DFT results

DFT (PBE) predicts that AlNaK2F6 in Fm-3m has a volume of 14.1 Å³/atom. Experimentally, it has a volume of 13.36 Å³/atom (diffraction).
hybrid DFT (HSE06) gives InLuCsF7 in Amm2 a formation energy of -3.37 eV/atom.